Calculated properties

Task: estimate the DFT-PBEsol result for Y<sub>6</sub>As<sub>2</sub>P<sub>3</sub>Te (#12) (same cell size and shape as La<sub>6</sub>As<sub>2</sub>P<sub>3</sub>Te).
Answer: compression modulus 36 GPa

Q: What does DFT-PBEsol give for Zn2GeVP4 (I-4) (on the lattice of Zn2GeSiP4)?
A: The net spin moment is 0.12 μB/atom.

Q: What does SevenNet-l3i5 (machine-learned potential) give for Hf<sub>2</sub>TeSe (#187)?
A: The G<sub>H</sub> is 59.70 GPa, the VRH-averaged elastic modulus E is 152.9 GPa, the single-crystal elastic constant C11 is 164.7 GPa, the single-crystal elastic constant C12 is 78.65 GPa, the single-crystal elastic constant C13 is 82.83 GPa and the single-crystal elastic constant C33 is 243.1 GPa.

Q: What does DFT (LDA) give for MgWN2 (P63/mmc) (+2% biaxial strain in the (0001) plane, other dimensions held)?
A: The calculated smallest direct gap is 1.612 eV.

Q: What does SevenNet-0 (machine-learned potential) give for Fe<sub>2</sub>PtB<sub>2</sub> (#127) (remark: doubtful: it relaxed to a cell whose proportions differ from the given one's by over 8%)?
A: The lowest ω<sub>opt</sub>(Γ) (< 0 if imaginary) is -68.44 cm⁻¹.

Experimentally, KLuS2 (R-3m) has a volume of 24.61 Å³/atom (301 K, diffraction).
Q: What does CHGNet 0.3.0 (machine-learned potential) give for KLuS<sub>2</sub> (#166)?
A: The mean atomic volume is 25.2 Å3/atom.

Task: estimate the vdW-DF-cx result for L12 PtNi<sub>3</sub> (NM calculation) (remark: doubtful: it includes the strain energy of another functional's geometry).
Answer: total energy relative to the FM-initialised calculation 26.37 meV per Ni atom

Q: What does WC give for hcp Mn (#194) (at 10 GPa, starting from hcp)?
A: The near-Fermi-level density of states (DOS, window half-width ≈ 0.2 eV) is 1.265 states/eV per atom and the enthalpy difference with respect to the P63/mmc structure is -14.16 meV/atom.

Q: What does DFT (LDA) give for La<sub>2</sub>CoO<sub>4</sub> (#64) (remark: doubtful: it includes the strain energy of another functional's geometry)?
A: The E<sub>f</sub> is -2.88 eV per atom.

Task: estimate the DFT-PBEsol result for A15 Cr<sub>3</sub>Ru (#223).
Answer: compression modulus 290 GPa

Q: What does rigid-ion Morse (force field) give for MgAl<sub>2</sub>SnO<sub>6</sub> (#164) (remark: doubtful: it relaxed to a cell whose proportions differ from the given one's by over 8%; without LO-TO splitting)?
A: The highest optical phonon frequency at Γ is 935 cm⁻¹.

Task: estimate the DFT-PBEsol result for rhombohedral YMn3Al3GaO12 (R-3, #148) (spins up-up-down).
Answer: average nearest-neighbor distance ⟨d<sub>NN</sub>⟩ 1.928 Å

Q: What does DFT-r2SCAN give for Ru2NiCuAl2 (P4mm) (at 5 GPa)?
A: The mean atomic volume is 12.3 Å3/atom.

Task: estimate the DFT-HSE06 result for RbKNaAs (P63mc).
Answer: calculated band gap 0.70 eV

Task: estimate the PBEsol+D3 result for SbAlCl6 (C2/m).
Answer: calculated band gap 3.46 eV

Q: What does DFT-HSE06 give for In<sub>3</sub>Al<sub>2</sub>P<sub>5</sub> (#123)?
A: The near-Fermi-level density of states (DOS, window half-width ≈ 0.2 eV) is 0.253 states/eV per atom.

Task: estimate the optB88-vdW result for YNiCuZn (#160) (uniaxial [11-20] strain of +1%).
Answer: near-Fermi-level density of states (DOS, window half-width ≈ 0.2 eV) 0.568 states/eV per atom and avg. Fermi velocity v<sub>F</sub> 5.103 10⁵ m/s

Q: What does DFT-r2SCAN give for PtAuAs<sub>2</sub> (#164)?
A: The mean atomic volume is 19.2 Å3/atom.

Q: What does optPBE-vdW give for In<sub>2</sub>Al<sub>4</sub>As<sub>3</sub>P<sub>3</sub> (#156)?
A: The calculated smallest direct gap is 1.062 eV.

Task: estimate the DFT-HSE06 result for Sr<sub>3</sub>NbFe<sub>2</sub>Se<sub>9</sub> (#164) (remark: doubtful: it includes the strain energy of another functional's geometry).
Answer: E<sub>f</sub> -0.91 eV per atom

Q: What does PBEsol+SOC give for BaYb<sub>2</sub>NiO<sub>5</sub> (#71) (remark: 4f moments left out)?
A: The net spin moment is 0.16 μB/atom.

Q: What does DFT-HSE06 give for RaPdCl<sub>6</sub> (#166)?
A: The E<sub>f</sub> is -1.24 eV per atom.

Task: estimate the DFT-PBEsol result for SiC2N4 (Pn-3m) (+3.6% biaxial strain in the (111) plane, other dimensions held).
Answer: photon energy at which the absorption coefficient reaches 10 μm⁻¹ 4.194 eV, optical reflectance for 589 nm light 8.029 %, RI at 589 nm 1.791, optical constant k at λ = 589 nm 0.000, RI at 193 nm 0.990 and optical constant k at λ = 193 nm 1.071

Q: What does DFT-PBEsol give for PbGe<sub>2</sub>Se<sub>3</sub> (#11)?
A: The mean atomic volume is 23.8 Å3/atom.

Task: estimate the DFT-HSE06 result for CsK<sub>2</sub>MnS<sub>4</sub> (#121).
Answer: calculated band gap 2.00 eV

Q: What does TM give for BaY<sub>2</sub>Se<sub>3</sub> (#164) (P-3m1 site ordering) (remark: doubtful: it includes the strain energy of another functional's geometry)?
A: The E − E(C2/m ordering) is 20.40 meV/atom.

In the lab, unstrained CdS (phase not stated) shows an electron mass of 0.21 m_e (averaged effective mass).
Task: estimate the DFT-PBEsol result for CdS (I-4m2) (on the lattice of MnS).
Answer: conduction-band effective mass 0.15 mₑ

Q: What does DFT-PBEsol give for ZnAl<sub>2</sub>O<sub>4</sub> spinel (sheared by +1.5% between the [001] and [110] axes)?
A: The conduction-band effective mass is 0.34 mₑ.

Q: What does DFT-PBEsol give for KAu<sub>2</sub>PSe<sub>4</sub> (#23)?
A: The harmonic mean of the directional hole effective masses is 0.387 mₑ.

Q: What does DFT-r2SCAN give for Ca<sub>4</sub>Cd<sub>2</sub>As<sub>2</sub>BiSb (#8) (same cell size and shape as Ca<sub>4</sub>Mg<sub>2</sub>As<sub>2</sub>BiSb)?
A: The harmonic mean of the directional hole effective masses is 0.345 mₑ.

Q: What does HISS give for CoPt<sub>7</sub> (#225) (-2% equibiaxial strain in (001)) (remark: doubtful)?
A: The net spin moment is 0.63 μB/atom.

Task: estimate the PET-MAD-S 1.6+D3(BJ) (machine-learned potential) result for InAl<sub>5</sub>P<sub>6</sub> (#21).
Answer: lowest ω<sub>opt</sub>(Γ) (< 0 if imaginary) 90.75 cm⁻¹